Calculated properties

Crystal, Symmetry, System, experiment, Method, Remark, Result
α-SnS, Pnma, "sheet, 1 layer", -, r2SCAN+rVV10, -, energy of formation -0.44 eV/atom
rutile HfO2, P42/mnm, "(100) surface, 9.7 Å film", -, PET-MAD-S 1.6 (machine-learned potential), -, surface energy 1.55 J/m2
NiPtPdAu, "Cm, No. 8", -, -, MACE-MPA-0 (machine-learned potential), -, volume 15.2 Å³/atom
zinc-blende SiGe, F-43m, -, "Si0.5Ge0.5 (alloy, amorphous): optical gap 1.45 eV (film, hydrogenated a-Si,Ge:H, about 50 at.% Ge, glow discharge, Tauc plot)", DFT-HSE06, -, computed band gap 1.15 eV
Hg2Mg3S4Se, "R3m, No. 160", "(11-20) surface plane, d_slab = 4.1 Å", -, RPBE, -, surface energy 0.28 J/m2
Si3C, "P-4m2, No. 115", "antimony incorporated on the silicon sublattice (Sb_Si) (next to 4 Si), 8.33% Sb substitution", -, DFT-r2SCAN, -, lattice constant a 3.473 Å; lattice constant c 5.061 Å; mean distance from the doped site to its 4 nearest neighbours 2.470 Å; change in volume per atom 3.893 %
L10 NiFe, P4/mmm, "(110) surface, 10.5 Å film", -, DFT-PBE, doubtful: it includes the strain energy of another functional's geometry, surface energy 2.37 J/m2
w-boron nitride, "P63mc, No. 186", "oxygen incorporated on the nitrogen sublattice (O_N), sublattice concentration 1/18", -, DFT (LDA), -, substitution energy 2.93 eV
CuAu-type NiPt, -, -, "Ni0.5Pt0.5 (alloy, Fm-3m): ordered moment 0.28 μB (for Ni, magnetic diffuse neutron scattering)", DFT-PBEsol, -, spin polarisation near the Fermi level -36.89 %; shear modulus (Hill average) 106.4 GPa; Young's modulus (Hill average) 279.7 GPa; largest spin moment on one atom 0.729 μB
silicon, "C2/m, No. 12", -, -, DFT-r2SCAN, -, lattice constant a 13.83 Å; lattice constant b 3.846 Å; lattice constant c 6.333 Å; β of the conventional cell 96.79 °
Sr4SSe3, "R-3m, No. 166", "(10-10) surface plane, d_slab = 6.3 Å", -, RPBE, -, electron affinity 2.44 eV
Li2TaNbO6, "R3, No. 146", "neutral antisite lithium on the tantalum sublattice (Li_Ta), supercell of 40 atoms", -, DFT-PBEsol, -, computed widest gap near the Fermi level 2.723 eV; computed gap between filled and empty levels 0.000 eV